crystal	symmetry	functional	V/N [Å³/atom]	experiment
ZrNbSe2Te2	C2/m	rVV10	26.8	-
Cu3Au-type MnPd3	-	PBEsol	14.3	MnPd3 (I4/mmm): volume 14.83 Å³/atom (diffraction)
Ta3MoSi2 (tantalum molybdenum silicide)	Fmm2	PET-OMat-S (machine-learned potential)	15.9	-
Zn2SnGeAs4	I-4	HSEsol	23.4	-
SiSn	Pnnm	HSE06	27.0	-
Zr-Nb-Ir compound ZrNbIr10	C2/m	BLYP	15.9	-
Ba2Sr6Ca	C2/m	MACE-MPA-0 (machine-learned potential)	55.1	-
PbTiAlSnO6	Pm	PBEsol	12.2	-